{"compound": "SrPt2B2C", "space_group": "I4/mmm", "method": "PET-OMat-S (machine-learned potential)", "G_Hill [GPa]": 76.16, "Hill Young's modulus EH [GPa]": 199.9, "elastic constant C11 [GPa]": 244.0, "elastic constant C12 [GPa]": 155.5, "elastic constant C13 [GPa]": 118.2, "elastic constant C33 [GPa]": 331.9}
{"compound": "YTi2Ir2", "space_group": "Fmmm, #69", "method": "LDA", "density of states within about 0.4 eV of the Fermi energy [states/eV per atom]": 0.858}
{"compound": "InGa2B2As5", "space_group": "R3m, #160", "method": "r2SCAN+D3(BJ)", "remark": "doubtful: it includes the strain energy of another functional's geometry", "formation energy per atom [eV per atom]": -0.02}
{"compound": "ZrGa2Ge", "space_group": "P4/mmm, #123", "method": "r2SCAN", "density of states within about 0.2 eV of the Fermi energy [states/eV per atom]": 0.403, "unscreened plasma energy averaged over polarisation directions [eV]": 7.286, "intraband plasma energy for polarisation parallel to the basal plane [eV]": 7.605, "ωp ∥ c [eV]": 6.602, "orientationally averaged ρλ figure of merit [10⁻¹⁶ Ω m²]": 9.210, "(ρλ)_ab [10⁻¹⁶ Ω m²]": 8.602}
{"compound": "AgGaSe2", "space_group": "P-4m2, #115", "method": "BEEF-vdW", "softest optical mode frequency at q = 0 (negative if unstable) [cm-1]": 39.07}
{"compound": "Sc3PtGa2Al3", "space_group": "P-62m, #189", "method": "PET-OMat-S (machine-learned potential)", "remark": "without LO-TO splitting", "maximum zone-center phonon frequency (no LO-TO splitting) [cm-1]": 356}
{"compound": "MoSi2-type Ti2Pd", "method": "PBEsol", "atomic volume [Å³/atom]": 15.5, "experiment": "volume = 16.00 Å³/atom (diffraction)"}
{"compound": "Ba2As2O7", "space_group": "Imma, #74", "method": "r2SCAN+D3(BJ)", "me* [m₀]": 0.33}
{"compound": "LiTiRhPb", "space_group": "F-43m, #216", "method": "BLYP", "bulk modulus [GPa]": 100}
{"compound": "HfTa2W3", "space_group": "P-3m1, #164", "method": "PBEsol", "electron-phonon resistivity at 300 K [micro-ohm cm]": 16.2}
{"compound": "Hf3NbC4", "space_group": "Pmmm, #47", "method": "LDA", "atomic volume [Å³/atom]": 11.7}
{"compound": "WMoGa", "space_group": "I4mm, #107", "system": "fixed TaMoGa cell", "method": "HSE06", "computed electronic band gap [eV]": 0.00}
{"compound": "BaCuZn2", "space_group": "R3m", "method": "r2SCAN", "electron-phonon resistivity at 300 K [micro-ohm cm]": 29.0}
{"compound": "Cu2ZrP2", "space_group": "P-3m1", "system": "+4.5% uniaxial strain along [0001]", "method": "LDA", "atomic volume [Å³/atom]": 15.0}
{"compound": "ScPdP", "space_group": "P-62m", "method": "PET-OMat-S (machine-learned potential)", "remark": "without LO-TO splitting", "maximum zone-center phonon frequency (no LO-TO splitting) [cm-1]": 321}
{"compound": "Hf2N2Te", "space_group": "P63/mmc", "method": "rev-vdW-DF2", "density of states within about 0.2 eV of the Fermi energy [states/eV per atom]": 0.102}
{"compound": "HfMo2CN2", "space_group": "I4mm", "method": "r2SCAN+D3(BJ)+SOC", "formation energy per atom [eV per atom]": -0.73}
{"compound": "CdHg5S4Te2", "space_group": "P3m1, #156", "system": "+3% axial strain in the [11-20] direction", "method": "PBEsol", "strain energy [meV atom⁻¹]": 3.226, "longitudinal stress in uniaxial tension (+) or compression (−) [GPa]": 1.208}
{"compound": "La6Cu3Ni", "space_group": "Amm2, #38", "system": "+1% strain along [010], no Poisson relaxation", "method": "vdW-DF3-opt2", "remark": "doubtful", "density of states within about 0.2 eV of the Fermi energy [states/eV per atom]": 1.105}
{"compound": "Sr2AgAuCo2Si4", "space_group": "C222, #21", "method": "rev-vdW-DF2", "net spin moment [μ_B/atom]": 0.23}
{"compound": "Sr2PtH4", "space_group": "I4/mmm, #139", "system": "+2% (001) biaxial strain", "method": "N12-SX", "computed lowest direct bandgap [eV]": 1.756, "strain energy [meV atom⁻¹]": 2.843, "⟨σ∥⟩ (tension positive) [GPa]": 1.765}
{"compound": "Cu2SiS2Te", "space_group": "Imm2, #44", "system": "at 8 gigapascals", "method": "r2SCAN", "computed lowest direct bandgap [eV]": 1.203}
{"compound": "MoS3", "space_group": "Imma, #74", "method": "r2SCAN", "ρ [g cm⁻³]": 4.130, "⟨dNN⟩ [Å]": 2.232, "cell parameter a [Å]": 6.842, "b lattice parameter [Å]": 8.021, "lattice parameter c [Å]": 5.631, "average distance from the S site to the atoms in its nearest-neighbour shell [Å]": 2.232}
{"compound": "HfRuRhGa", "space_group": "F-43m", "system": "+3% biaxial strain in the (001) plane", "method": "PET-OMat-S (machine-learned potential)", "softest optical mode frequency at q = 0 (negative if unstable) [cm-1]": 145.6}
{"compound": "KRbLaYTe2S2", "space_group": "P2/m, #10", "method": "r2SCAN+rVV10", "remark": "doubtful", "me* [m₀]": 0.47}
{"compound": "CaMgAsCl", "space_group": "R-3m", "method": "DD-r2SCANH+SOC", "computed electronic band gap [eV]": 3.29}
{"compound": "Ir2CuPt", "space_group": "Fm-3m, #225", "method": "r2SCAN", "formation energy per atom [eV per atom]": 0.34}
{"compound": "PdSe2", "space_group": "Pa-3", "system": "+2.25% biaxial strain in the (001) plane", "method": "PBEsol", "remark": "doubtful: the k-mesh, or the interpolation on it, may be too coarse", "shortest center-to-vertex distance in the Se coordination polyhedron [Å]": 2.449}
{"compound": "HgGeO3", "space_group": "R-3c, #167", "method": "MACE-MPA-0 (machine-learned potential)", "elastic Debye temperature θD [K]": 423.9}
{"compound": "Na2SrAsF", "space_group": "P4/mmm, #123", "method": "r2SCAN", "formation energy per atom [eV per atom]": -1.78}
{"compound": "La2PdCuGe2", "space_group": "P-6m2", "system": "at 1.5 GPa", "method": "HSE06", "softest optical mode frequency at q = 0 (negative if unstable) [cm-1]": 28.25}
{"compound": "Sr4BiAs", "space_group": "Cmcm, #63", "method": "PET-OMAD-S (machine-learned potential)", "bulk modulus [GPa]": 28}